Calculated properties

According to DFT (PBEsol), KH [Fm-3m, no. 225] has a volume of 22 Å³/atom. Measurements on it find a volume of 23.15 Å³/atom (diffraction).